We ran PBE0@PBE on a sheet of Zr2Se3S in Cm (2 layers) and found that its theoretical minimum direct energy gap is 1.913 eV.
We ran PW91 on the (010) surface of AlBN2 in Pmc21 (10.0 Å film) and found that its theoretical minimum direct energy gap is 2.147 eV.
We ran r²SCAN on CHgOSn(11-20) surface in R3m, no. 160 (d_slab = 3.6 Å) and found that its theoretical minimum direct energy gap is 1.151 eV.
When GeSeSnTe in P2_1/m, no. 11 is calculated with LDA (VWN), the theoretical minimum direct energy gap is 0.416 eV.
When the (11-20) surface of CdHgZnS3 in P3m1 (8.0 Å film) is calculated with HSE06@PBE, the theoretical minimum direct energy gap is 2.425 eV.
When CuPt-ordered AsIn2Sb(11-20) surface (d_slab = 4.5 Å) is calculated with PBE, the theoretical minimum direct energy gap is 1.491 eV. Measurements on InAs0.50Sb0.50 (alloy, zinc blende, F-43m) find a band gap of 0.11 eV (film, 5 K, magneto-infrared transmission).
When LiBiO3 in R-3c is calculated with PBE, the theoretical minimum direct energy gap is 0.628 eV. Measurements on LiBiO3 (Pccn) find an optical gap of 1.8 eV (diffuse reflectance).
When the (11-20) surface of Al2NP in R3m (6.9 Å film) is calculated with HSE06+D3(BJ), the theoretical minimum direct energy gap is 2.228 eV.
When B1 PbSe(001) surface (d_slab = 12.3 Å) is calculated with HSE06, the theoretical minimum direct energy gap is 1.354 eV. Measurements on bulk PbSe (rocksalt, Fm-3m) find a smallest direct gap of 0.29 eV (300 K).
When a (10-10) film of ZnTe (about 7 Å thick, with S for the outermost Te) is calculated with PBE, the theoretical minimum direct energy gap is 1.921 eV.
We ran PBE0@PBE on beta-N4Si3(0001) surface in P6_3/m, no. 176 (d_slab = 5.9 Å) and found that its theoretical minimum direct energy gap is 4.366 eV. When bulk N4Si3 (cubic spinel, Fd-3m) is measured, the band gap is 4.8 eV (powder, soft X-ray absorption and emission spectroscopy).
We ran HSE06@PBE on a nanosheet of MoS4W in Cm, no. 8 (1L nanosheet) and found that its theoretical minimum direct energy gap is 2.349 eV. Experiment gives bulk MoS4W (alloy, P63/mmc) a smallest direct gap of 1.85 eV (photoluminescence).
When As2In3N(100) surface in Imm2, no. 44 (d_slab = 6.0 Å) is calculated with WC, the theoretical minimum direct energy gap is 0.846 eV.
When the (11-20) surface of CuInPI in R3m (6.2 Å film) is calculated with PBE, the theoretical minimum direct energy gap is 0.787 eV.
We ran HSE03 on a nanosheet of GaInSe2 in P-3m1, no. 164 (3-layer) and found that its theoretical minimum direct energy gap is 1.564 eV.
When a nanosheet of GaS in P-6m2, no. 187 (2-layer) is calculated with HSE06@PBE, the theoretical minimum direct energy gap is 3.202 eV. As measured, bulk GaS (P63/mmc) has a smallest direct gap of 2.92 eV (modulated reflectance at room temperature).
When orthorhombic Ag2O4S(010) surface in Fddd, no. 70 (d_slab = 5.7 Å) is calculated with r²SCAN, the theoretical minimum direct energy gap is 1.944 eV.
When KLaO4Ti in P4/nmm, no. 129 is calculated with HSE06, the theoretical minimum direct energy gap is 4.180 eV. As measured, KLaO4Ti (P4/nmm) has a band gap of 4.09 eV (powder).
We ran HSE06@PBE on the (110) surface of AlSb in F-43m (13.1 Å film) and found that its theoretical minimum direct energy gap is 1.771 eV. As measured, bulk AlSb (F-43m) has a smallest direct gap of 2.22 eV (300 K, optical).
When zincblende BP(110) surface in F-43m, no. 216 (d_slab = 20.8 Å) is calculated with rev-vdW-DF2, the theoretical minimum direct energy gap is 1.424 eV. When BP (F-43m) is measured, the smallest direct gap is 4.25 eV (film, photo- and electroreflectance).
We ran LDA on the (11-20) surface of SnSiGe2 in R3m (8.2 Å film, hydrogen-capped) and found that its theoretical minimum direct energy gap is 1.074 eV.
When AsIn3Sb2(11-20) surface in P3m1, no. 156 (d_slab = 9.0 Å) is calculated with revPBE, the theoretical minimum direct energy gap is 0.883 eV.
We ran rev-vdW-DF2 on Hf3S4Se2 in C2/m, no. 12 and found that its theoretical minimum direct energy gap is 0.912 eV.
When AlGaNP(11-20) surface in P3m1, no. 156 (d_slab = 8.7 Å) is calculated with PBEsol, the theoretical minimum direct energy gap is 0.702 eV.